First-principles data

| compound | space group | method | remark | result | observed |
|---|---|---|---|---|---|
| Bi6O8Se | R-3 | DFT-HSE06 | - | calculated min. direct gap 3.00 eV; calculated band gap with SOC 2.55 eV; volumetric mass density 7.98 g cm⁻³; decomposition energy (negative if stable) 26 meV per atom | - |
| 1T-HfS2 | - | DFT-HSE06 | - | calculated min. direct gap 2.74 eV; calculated band gap with SOC 1.74 eV | band gap = 1.96 eV (indirect) |
| NaGaTe2 | I4/mcm | HSEsol | - | calculated min. direct gap 1.00 eV; calculated band gap with SOC 0.72 eV; volumetric mass density 5.19 g cm⁻³; decomposition energy (negative if stable) -8 meV per atom | - |
| sodalite-type Sr4Al6O12Se | - | DFT-HSE06 | - | calculated min. direct gap 4.13 eV; calculated band gap with SOC 4.04 eV; volumetric mass density 3.22 g cm⁻³; decomposition energy (negative if stable) -12 meV per atom | - |
| Cd5TeSe4 | Imm2 | r²SCAN+rVV10 | - | calculated min. direct gap 0.80 eV | CdSe0.8Te0.2 (alloy, P63mc): band gap = 1.56 eV (film, optical absorption) |
| CuInSiS4 | I-4, tetragonal | DFT-HSE06 | - | calculated min. direct gap 2.80 eV; calculated band gap with SOC 2.72 eV | - |
| CaFe2O4-type BaHo2O4 | - | DFT-HSE06 | 4f levels left out | calculated min. direct gap 4.77 eV | - |
| La3BiS6 | R-3, rhombohedral | DFT-r2SCAN | - | calculated min. direct gap 2.74 eV | - |
| Bi2TiO5 | Cmc21, orthorhombic | DFT-HSE06 | - | calculated min. direct gap 3.92 eV; calculated band gap with SOC 3.60 eV | - |
| SrB4O7 | Pmn21, orthorhombic | DFT-HSE06 | - | calculated min. direct gap 9.59 eV; calculated band gap with SOC 9.22 eV | optical gap = 10.33 eV (orthorhombic Pmn21, optical absorption edge) |
| CoO2 | I4/m | DFT-HSE06 | - | calculated min. direct gap 1.92 eV | - |
| TaMo2O6 | P42/mnm, tetragonal | DFT-HSE06 | - | calculated min. direct gap 1.25 eV; volumetric mass density 7.45 g cm⁻³; decomposition energy (negative if stable) 16 meV per atom | - |